Simulation summary

When Mn3Co3Al2N2 (Pmmm, #47) is calculated with MACE-MPA-0 (machine-learned potential), the G_VRH is 103.8 GPa and the isotropic Young's modulus in the Voigt–Reuss–Hill (VRH) scheme is 262.3 GPa.

We ran PET-MAD-S 1.6 (machine-learned potential) on AlMoC (P31m, #157) and found that its G_VRH is 101.7 GPa, its isotropic Young's modulus in the Voigt–Reuss–Hill (VRH) scheme is 261.1 GPa, its single-crystal elastic constant C11 is 348.6 GPa, its single-crystal elastic constant C12 is 81.49 GPa, its single-crystal elastic constant C13 is 150.4 GPa and its single-crystal elastic constant C33 is 362.9 GPa.

Experiment gives GaAs (F-43m) a shear modulus of 46.6 GPa, a Young's modulus of 116 GPa, a Knoop hardness of 7.35 GPa (Knoop microindentation) and a longitudinal speed of sound of 5.09 km/s (298 K). Experiment gives GaAs (sphalerite, F-43m) a Poisson's ratio of 0.29. When wurtzite GaAs is calculated with GFN1-xTB (tight binding), the G_VRH is 30.18 GPa, the isotropic Young's modulus in the Voigt–Reuss–Hill (VRH) scheme is 76.75 GPa, the energy difference ΔE with respect to the zincblende phase is 4.43 meV per atom, the ν_VRH is 0.272, the Vickers hardness (empirical model) is 4.557 GPa and the polycrystalline longitudinal sound velocity is 4.391 km/s.

We ran PET-OMat-S (machine-learned potential) on TiNbO4 (Pmn21) and found that its G_VRH is 94.74 GPa, its isotropic Young's modulus in the Voigt–Reuss–Hill (VRH) scheme is 246.5 GPa, its ν_VRH is 0.301, its polycrystalline longitudinal sound velocity is 8.213 km/s, its polycrystalline shear wave velocity is 4.385 km/s and its θ_D from the mean sound velocity is 646.0 K.

When Ba2HfPbO6 (P4/mmm) is calculated with SevenNet-l3i5 (machine-learned potential), the G_VRH is 77.14 GPa, the isotropic Young's modulus in the Voigt–Reuss–Hill (VRH) scheme is 192.3 GPa, the ν_VRH is 0.247, the polycrystalline longitudinal sound velocity is 5.342 km/s, the polycrystalline shear wave velocity is 3.098 km/s and the θ_D from the mean sound velocity is 409.4 K.

When Al5N2Sb2As (C2, #5) is calculated with PET-MAD-S 1.6 (machine-learned potential), the G_VRH is 46.19 GPa, the isotropic Young's modulus in the Voigt–Reuss–Hill (VRH) scheme is 118.1 GPa, the ν_VRH is 0.279, the polycrystalline longitudinal sound velocity is 5.897 km/s, the polycrystalline shear wave velocity is 3.265 km/s and the θ_D from the mean sound velocity is 409.9 K.

We ran GGA-PBE on LaYGa2O6 (P4/mmm) and found that its G_VRH is 96.69 GPa, its isotropic Young's modulus in the Voigt–Reuss–Hill (VRH) scheme is 245.8 GPa, its single-crystal elastic constant C11 is 307.2 GPa, its single-crystal elastic constant C12 is 117.8 GPa and its single-crystal elastic constant C13 is 111.4 GPa.

When Ca2Hg3Ge (R-3m, #166) is calculated with PET-OMat-S (machine-learned potential), the G_VRH is 13.86 GPa, the isotropic Young's modulus in the Voigt–Reuss–Hill (VRH) scheme is 37.98 GPa, the single-crystal elastic constant C11 is 73.36 GPa, the single-crystal elastic constant C12 is 44.93 GPa, the single-crystal elastic constant C13 is 35.18 GPa and the single-crystal elastic constant C33 is 64.73 GPa.

We ran GGA-PBEsol on CaCd2As2 (P-3m1) and found that its G_VRH is 31.77 GPa, its isotropic Young's modulus in the Voigt–Reuss–Hill (VRH) scheme is 80.30 GPa, its single-crystal elastic constant C11 is 110.8 GPa, its single-crystal elastic constant C12 is 39.95 GPa and its single-crystal elastic constant C13 is 31.25 GPa.

When Fe4CoPdNi2 (P4/mmm, #123) is calculated with EAM (force field) (remark: doubtful: it relaxed to a cell whose proportions differ from the given one's by over 8%), the G_VRH is 54.21 GPa, the isotropic Young's modulus in the Voigt–Reuss–Hill (VRH) scheme is 146.0 GPa, the single-crystal elastic constant C11 is 269.5 GPa, the single-crystal elastic constant C12 is 58.14 GPa, the single-crystal elastic constant C13 is 147.4 GPa and the single-crystal elastic constant C33 is 185.2 GPa.

When WMoS3O (P1) is calculated with CHGNet 0.3.0 (machine-learned potential), the G_VRH is 35.68 GPa, the isotropic Young's modulus in the Voigt–Reuss–Hill (VRH) scheme is 94.37 GPa, the highest Γ-point phonon frequency of the simulation cell is 541.2 cm⁻¹, the ν_VRH is 0.323, the polycrystalline longitudinal sound velocity is 4.660 km/s and the polycrystalline shear wave velocity is 2.385 km/s.

We ran GGA-PBE on InAu7O4 (C2/m, #12) and found that its G_VRH is 5.42 GPa, its isotropic Young's modulus in the Voigt–Reuss–Hill (VRH) scheme is 15.84 GPa, its ν_VRH is 0.460, its polycrystalline longitudinal sound velocity is 2.557 km/s and its polycrystalline shear wave velocity is 0.697 km/s.

We ran PET-OMat-S (machine-learned potential) on WNb (Pm-3m) and found that its G_VRH is 56.06 GPa, its isotropic Young's modulus in the Voigt–Reuss–Hill (VRH) scheme is 155.4 GPa, its single-crystal elastic constant C11 is 334.1 GPa, its single-crystal elastic constant C12 is 172.7 GPa, its single-crystal elastic constant C44 is 43.76 GPa and its ν_VRH is 0.386.

We ran PET-OMAD-S (machine-learned potential) on Sc4InAlN6 (Cm, #8) and found that its G_VRH is 129.5 GPa and its isotropic Young's modulus in the Voigt–Reuss–Hill (VRH) scheme is 320.7 GPa.

We ran EAM (force field) on FePt2Ni2 (Imm2, #44) and found that its G_VRH is 47.79 GPa, its isotropic Young's modulus in the Voigt–Reuss–Hill (VRH) scheme is 132.2 GPa, its ν_VRH is 0.383, its polycrystalline longitudinal sound velocity is 4.081 km/s, its polycrystalline shear wave velocity is 1.778 km/s and its θ_D from the mean sound velocity is 258.4 K.

When SnSi4C5 (P3m1, #156) is calculated with PET-MAD-S 1.6 (machine-learned potential), the G_VRH is 149.2 GPa, the isotropic Young's modulus in the Voigt–Reuss–Hill (VRH) scheme is 356.9 GPa, the single-crystal elastic constant C11 is 418.3 GPa, the single-crystal elastic constant C12 is 102.4 GPa, the single-crystal elastic constant C13 is 58.60 GPa and the single-crystal elastic constant C33 is 484.1 GPa.

We ran GGA-PBEsol on GaAlP2 (P-4m2, #115) and found that its G_VRH is 49.17 GPa, its isotropic Young's modulus in the Voigt–Reuss–Hill (VRH) scheme is 123.8 GPa, its single-crystal elastic constant C11 is 160.7 GPa, its single-crystal elastic constant C12 is 33.39 GPa and its single-crystal elastic constant C13 is 63.11 GPa.

We ran PET-OMAD-S (machine-learned potential) on NbTaC2 (P4/mmm, #123) (constrained to the ZrTaC2 lattice) and found that its G_VRH is 125.4 GPa, its isotropic Young's modulus in the Voigt–Reuss–Hill (VRH) scheme is 318.1 GPa, its single-crystal elastic constant C11 is 385.6 GPa, its single-crystal elastic constant C12 is 180.6 GPa, its single-crystal elastic constant C13 is 114.3 GPa and its single-crystal elastic constant C33 is 472.7 GPa.

We ran MACE-MPA-0 (machine-learned potential) on IrCo3Si4 (Pm) and found that its G_VRH is 80.32 GPa and its isotropic Young's modulus in the Voigt–Reuss–Hill (VRH) scheme is 209.0 GPa.

We ran LDA on Cd3HgSe4 (P-43m, #215) (remark: doubtful) and found that its G_VRH is 14.18 GPa, its isotropic Young's modulus in the Voigt–Reuss–Hill (VRH) scheme is 39.23 GPa, its single-crystal elastic constant C11 is 66.59 GPa, its single-crystal elastic constant C12 is 50.75 GPa, its single-crystal elastic constant C44 is 20.93 GPa and its ν_VRH is 0.383.

We ran GGA-PBE on W2MoO9 (Cmmm, #65) and found that its G_VRH is 110.6 GPa and its isotropic Young's modulus in the Voigt–Reuss–Hill (VRH) scheme is 273.0 GPa.

We ran SevenNet-0 (machine-learned potential) on RhCo (P-3m1, #164) and found that its G_VRH is 65.72 GPa, its isotropic Young's modulus in the Voigt–Reuss–Hill (VRH) scheme is 179.0 GPa, its single-crystal elastic constant C11 is 338.3 GPa, its single-crystal elastic constant C12 is 224.3 GPa, its single-crystal elastic constant C13 is 112.6 GPa and its single-crystal elastic constant C33 is 371.9 GPa.

When HfTaSi8C10 (Cm, #8) is calculated with PET-OMat-S (machine-learned potential), the G_VRH is 114.4 GPa and the isotropic Young's modulus in the Voigt–Reuss–Hill (VRH) scheme is 286.7 GPa.

We ran MACE-MPA-0 (machine-learned potential) on Mg2SnSiP4 (C2, #5) and found that its G_VRH is 27.44 GPa, its isotropic Young's modulus in the Voigt–Reuss–Hill (VRH) scheme is 73.60 GPa, its ν_VRH is 0.341, its polycrystalline longitudinal sound velocity is 6.296 km/s, its polycrystalline shear wave velocity is 3.093 km/s and its θ_D from the mean sound velocity is 363.1 K.